{"compound": "cubic Ta6Co16Ge7", "space_group": "Fm-3m", "method": "r²SCAN", "modulus of rigidity (G) [GPa]": 117, "modulus of elasticity [GPa]": 299}
{"compound": "Ba3Pt2O7", "space_group": "Cc", "method": "r²SCAN", "crystal density [g cm⁻³]": 7.80, "ΔE vs. competing phases [meV atom⁻¹]": 85, "cohesive energy [eV/atom]": 4.96, "experiment": "Ba3Pt2O7 (hexagonal, P-62c): density = 7.99 g/cm³"}
{"compound": "cubic Sc4ZnAl3", "space_group": "Im-3m", "system": "spin-orbit: if heavy", "method": "r²SCAN", "r2SCAN logarithmically averaged phonon energy ħω_log, with the spin-orbit coupling correction if any [meV]": 19.7, "λ × mean-squared phonon energy from r2SCAN (SOC correction included, if any) [meV²]": 102}
{"compound": "rhombohedral BaMg2Sb2O8", "space_group": "R-3", "method": "DD-r2SCANH with spin-orbit coupling", "calculated energy gap [eV]": 5.50}
{"compound": "CaCuGe2", "space_group": "Cmcm", "method": "r²SCAN", "ΔE_f [eV/atom]": -0.45}
{"compound": "Hf5N4", "space_group": "P-3m1", "method": "r²SCAN", "unscreened plasma frequency ω_p from the r²SCAN functional [eV]": 4.82, "r2SCAN square-wire resistivity ρ (w = 8 nm, T = 300 K) [μΩ cm]": 39.7, "Ziman resistivity ρ_e-ph at T = 77 K (r²SCAN) [μΩ cm]": 4.98, "Drude relaxation time at 300 K (r2SCAN) [fs]": 5.9, "r2SCAN phonon-limited TCR at 300 K [% per K]": 0.404, "resistivity anisotropy ρ_max/ρ_min": 1.61}
{"compound": "tetragonal W2GeAs3", "space_group": "P-4m2", "method": "r²SCAN", "maximum atomic magnetic moment μ_max [Bohr magnetons]": 0.50, "volume magnetization μ_0M [T]": 0.15, "abs(P(E_F)) [%]": 20}
{"compound": "orthorhombic Ta2Si", "space_group": "Pnma", "method": "r²SCAN", "remark": "with spin-orbit coupling", "ΔE vs. competing phases [meV atom⁻¹]": 38}
{"compound": "orthorhombic CsSmCdS3", "space_group": "Cmcm", "method": "r²SCAN", "crystal density [g cm⁻³]": 4.55, "ΔE vs. competing phases [meV atom⁻¹]": 7}
{"compound": "orthorhombic SrB4O7", "space_group": "Pmn21", "method": "HSE", "total magnetic moment per atom [μB per atom]": 0.00}
{"compound": "tetragonal PrCoGe", "space_group": "P4/nmm", "method": "r²SCAN", "modulus of rigidity (G) [GPa]": 42, "modulus of elasticity [GPa]": 106}
{"compound": "Nb4H3Se2S6", "space_group": "P-6m2", "system": "(0001) surface", "method": "r2SCAN+rVV10", "surface formation energy [J/m²]": 0.18}
{"compound": "orthorhombic CaRh2O4", "space_group": "Pnma", "method": "r²SCAN", "atomic volume [Å³/atom]": 10.8, "experiment": "volume = 10.48 Å³/atom (diffraction)"}
{"compound": "orthorhombic Zr2CoNi", "space_group": "Amm2", "method": "r²SCAN", "crystal density [g cm⁻³]": 7.60, "ΔE vs. competing phases [meV atom⁻¹]": 47, "cohesive energy [eV/atom]": 5.53, "DOS at the Fermi level [per eV per atom]": 0.80}
{"compound": "orthorhombic Ni2InGe", "space_group": "Pmmn", "method": "r²SCAN", "atomic volume [Å³/atom]": 15.3}
{"compound": "Co7Ni2", "space_group": "P-31m", "method": "r2SCAN, at 300 K with vibrations", "r2SCAN volume at 300 K including vibrational effects [Å³/atom]": 10.81}
{"compound": "monoclinic Ho4MgS7", "space_group": "C2/m", "method": "the Bethe-Salpeter equation for an X-ray absorption spectrum (on r2SCAN's bands)", "remark": "at one of S's 4 sites", "BSE absorption cross-section at the first S K-edge peak [Mb]": 0.21}
{"compound": "chalcopyrite CuAlS2", "space_group": "I-42d", "method": "r2SCANh", "remark": "without LO-TO splitting", "maximum zone-center phonon frequency (no LO-TO splitting) [cm⁻¹]": 447, "experiment": "highest zone-centre phonon = 446 cm⁻¹ (single crystal, 300 K, Raman scattering)"}
{"compound": "monoclinic Pb2P2Se6(10-1) surface", "space_group": "P21/c", "method": "r2SCAN+rVV10", "surface formation energy [J/m²]": 0.34}
{"compound": "tetragonal TiTa", "space_group": "P4/nmm", "method": "GGA-PBEsol", "modulus of rigidity (G) [GPa]": 45, "modulus of elasticity [GPa]": 122}
{"compound": "rhombohedral Pt3Cd2In2", "space_group": "R-3m", "method": "r²SCAN", "modulus of rigidity (G) [GPa]": 39, "modulus of elasticity [GPa]": 106}
{"compound": "Sb4AsSe7", "space_group": "P-3m1", "method": "rev-vdW-DF2", "crystal density [g cm⁻³]": 5.86, "ΔE vs. competing phases [meV atom⁻¹]": 44, "DOS at the Fermi level [per eV per atom]": 0.32}
{"compound": "tetragonal Ag2BeSiS4", "space_group": "I-4", "method": "HSE", "calculated minimum direct band gap [eV]": 3.52}
{"compound": "thorite (ThSiO4)", "method": "HSE", "calculated energy gap [eV]": 6.99}
{"compound": "orthorhombic HfZr2N4", "space_group": "Cmcm", "method": "HSE", "calculated energy gap [eV]": 0.72}
{"compound": "rhombohedral Cu3TaTeS3", "space_group": "R3m", "method": "r2SCAN+rVV10", "crystal density [g cm⁻³]": 5.75, "ΔE vs. competing phases [meV atom⁻¹]": 9, "cohesive energy [eV/atom]": 4.66}
{"compound": "hexagonal Ti2Ge", "space_group": "P63/mmc", "method": "r2SCAN+rVV10", "visible light transmission (VLT) at 10 nm film thickness [%]": 23, "plasmonic FOM (−Re ε/Im ε) at 633 nm": 0.00, "reflectance (633 nm) [%]": 52, "reflectance contrast between polarisations at 633 nm [points]": 11}
{"compound": "monoclinic YCr2AsO8", "space_group": "Cm", "method": "r2SCAN+U with the gap of HSE06, with independent particles", "365 nm k value of the film": 0.10, "Re(ñ) of the film at 365 nm": 2.33}
{"compound": "chalcopyrite ZnSnP2", "space_group": "I-42d", "system": "temperature: 900, bands: hse06, carriers: electrons, doping: 19", "method": "strained cells' stresses (r2SCAN)", "longitudinal elastic constant c_l (input to AMSET) [GPa]": 132}
{"compound": "orthorhombic BeHCl", "space_group": "Immm", "method": "HSE06 with spin-orbit coupling", "E_g,dir − E_g (HSE06+SOC) [eV]": 0.00, "decrease in the HSE06 bandgap on including SOC [eV]": 0.00}
{"compound": "monoclinic SrBiO3", "space_group": "P21/c", "method": "r2SCAN+rVV10", "crystal density [g cm⁻³]": 7.47, "ΔE vs. competing phases [meV atom⁻¹]": -11, "cohesive energy [eV/atom]": 4.67}
{"compound": "tetragonal La2Cu2Sn(301) surface", "space_group": "P4/mbm", "method": "r²SCAN", "workfunction [eV]": 3.02}